DFT results

At the PBEsol level, rutile SnO2 [P42/mnm] (-1% biaxial strain in the (001) plane) shows an elastic constant C33 of 407.7 GPa, an elastic constant C44 of 93.69 GPa, an energy relative to the unstrained cell of 2.464 meV/atom, a mean in-plane stress, positive in tension of -3.041 GPa and a Poisson's ratio (Hill average) of 0.311. Measurements on unstrained SnO2 (P42/mnm) find a C44 of 103 GPa (single crystal, ultrasonic pulse superposition) and a Poisson's ratio of 0.29 (298 K). Measurements on unstrained SnO2 (cassiterite (rutile structure), P42/mnm) find a C33 of 449.6 GPa (298 K).

At the r2SCAN level, HfMo<sub>3</sub>N<sub>4</sub> [P-6m2, no. 187] shows an elastic constant C33 of 541.8 GPa, an elastic constant C44 of 111.8 GPa, a Poisson's ratio (Hill average) of 0.307, a longitudinal speed of sound in a polycrystal of 7.085 km/s, a transverse speed of sound in a polycrystal of 3.740 km/s and an elastic Debye temperature of 570.0 K.

According to LDA, NaYSe<sub>2</sub> [R-3m, no. 166] has an elastic constant C33 of 63.16 GPa, an elastic constant C44 of 26.51 GPa, a Poisson's ratio (Hill average) of 0.238, a longitudinal speed of sound in a polycrystal of 4.245 km/s, a transverse speed of sound in a polycrystal of 2.488 km/s and an elastic Debye temperature of 284.7 K.

At the PBEsol level, ScAl<sub>2</sub>GaN<sub>4</sub> [R-3m, no. 166] shows an elastic constant C33 of 549.0 GPa, an elastic constant C44 of 147.4 GPa, a Poisson's ratio (Hill average) of 0.213, a longitudinal speed of sound in a polycrystal of 9.615 km/s, a transverse speed of sound in a polycrystal of 5.804 km/s and an elastic Debye temperature of 908.3 K.

At the PBEsol level, Ge<sub>3</sub>Sn [P-4m2, no. 115] shows an elastic constant C33 of 94.73 GPa, an elastic constant C44 of 44.80 GPa, a Poisson's ratio (Hill average) of 0.245, a Vickers hardness (empirical estimate) of 5.451 GPa, a longitudinal speed of sound in a polycrystal of 4.429 km/s and a transverse speed of sound in a polycrystal of 2.573 km/s.

According to PBEsol, rutile GeO<sub>2</sub> has an elastic constant C33 of 533.3 GPa, an elastic constant C44 of 142.2 GPa, a Poisson's ratio (Hill average) of 0.258, a longitudinal speed of sound in a polycrystal of 8.152 km/s, a transverse speed of sound in a polycrystal of 4.659 km/s and an elastic Debye temperature of 729.6 K. Experimentally, GeO2 (P42/mnm) has a C33 of 599.4 GPa (single crystal, ultrasonics), a C44 of 161.5 GPa (rutile structure, 298 K), a Poisson's ratio of 0.26 (tetragonal), a longitudinal speed of sound of 8.56 km/s (rutile, 293 K, Hill average of single-crystal elastic constants, ultrasonic pulse), a transverse speed of sound of 4.902 km/s (rutile, 293 K, Hill average of single-crystal elastic constants, ultrasonic pulse) and a Debye temperature of 773.3 K (rutile, 293 K, from elastic constants, Hill average of single-crystal elastic constants, ultrasonic pulse).

According to optB88-vdW, Na<sub>2</sub>Zn [I4/mcm, no. 140] has an elastic constant C33 of 50.18 GPa, an elastic constant C44 of 11.57 GPa, a Poisson's ratio (Hill average) of 0.258, a longitudinal speed of sound in a polycrystal of 3.964 km/s, a transverse speed of sound in a polycrystal of 2.263 km/s and an elastic Debye temperature of 255.3 K.

According to PBEsol, C14 Laves phase BaMg<sub>2</sub> has an elastic constant C33 of 47.96 GPa, an elastic constant C44 of 13.22 GPa, a Poisson's ratio (Hill average) of 0.242, a longitudinal speed of sound in a polycrystal of 3.655 km/s, a transverse speed of sound in a polycrystal of 2.134 km/s and an elastic Debye temperature of 221.1 K.